We ran r²SCAN+U on B2NiO6Sn [R-3] and found that its shear modulus is 92.3 GPa and its Young's modulus is 236 GPa.

When CrMnTe2 [P-3m1] is calculated with PBE, the largest atomic moment is 4.01 μB, the magnetisation is 0.11 T, the size of the spin polarisation at Fermi level is 77 % and the lead of parallel spins over the best other order is -24 meV per magnetic atom.

We ran r2SCAN on LiBiP2O7 [C2] and found that its volume is 12.2 Å³/atom.

We ran r²SCAN+U on CdNi2O4 [Imma] and found that its formation energy is -1.05 eV/atom.

When vacancy-ordered double perovskite Cl6Rb2Sn is calculated with HSEsol, the volume is 28.7 Å³/atom. As measured, Cl6Rb2Sn (Fm-3m) has a volume of 28.94 Å³/atom (diffraction).

We ran r2SCAN on LaPt2Si2 [P4/nmm] and found that its density is 10.63 g/cm³ and its states at Fermi level is 0.51 per eV per atom.

When MnRb4Se3 [Cc] is calculated with PBE, the net magnetic moment is 0.00 μB/atom.

When LiN3 [R-3m] is calculated with DD-r²SCANH, the excess of the least direct gap over the band gap by DD-r2SCANH is 0.62 eV.

We ran RPBE on PdBi2 [Pnnm] (compare: structure) and found that its volume in RPBE is 28.24 Å³ per atom and its formation energy in RPBE is -0.187 eV per atom. Measurements on PdBi2 (I4/mmm) find a volume of 24.46 Å³/atom (diffraction).

When ScFeCo [P4122] is calculated with PBE, the largest atomic moment is 2.16 μB, the magnetisation is 0.78 T, the size of the spin polarisation at Fermi level is 52 % and the lead of parallel spins over the best other order is 85 meV per magnetic atom.

We ran r2SCAN on Be5Co4V [P4/mmm] and found that its shear modulus is 106 GPa and its Young's modulus is 269 GPa.

We ran r2SCAN on CPaSi2Ti2 [P4/mmm] and found that its volume is 15.7 Å³/atom.

When Na3As [P63cm] is calculated with r2SCAN, the net magnetic moment is 0.00 μB/atom.

When Ra2LaReO6 [Fm-3m] is calculated with PBE0, the largest atomic moment is 0.90 μB, the magnetisation is 0.00 T and the lead of parallel spins over the best other order is -50 meV per magnetic atom.

We ran r²SCAN+U on O8V5 [C2/m] and found that its density is 4.60 g/cm³ and its energy above competing phases is 73 meV/atom.

We ran r²SCAN+rVV10 on PtS2Br6 [P-1] and found that its computed band gap is 1.58 eV.